Calculated properties

crystal	symmetry	case	expt.	theory	result
antifluorite Mg2Sn	-	at 1 gigapascals	Mg2Sn (Fm-3m) at ambient pressure: volume = 25.80 Å³/atom (diffraction)	LAK	volume 26 Å³ per atom
TiRu3Al2	P-3m1	-	-	PBEsol	lowest optical phonon at the zone centre (negative if imaginary) 176.4 cm⁻¹; resistivity from phonons at 300 K (in the basal plane) 14.11 μΩ cm; resistivity from phonons at 300 K (along c) 17.37 μΩ cm; electron-phonon coupling constant λ 0.268; electrons' mean free path at 300 K 8.131 nm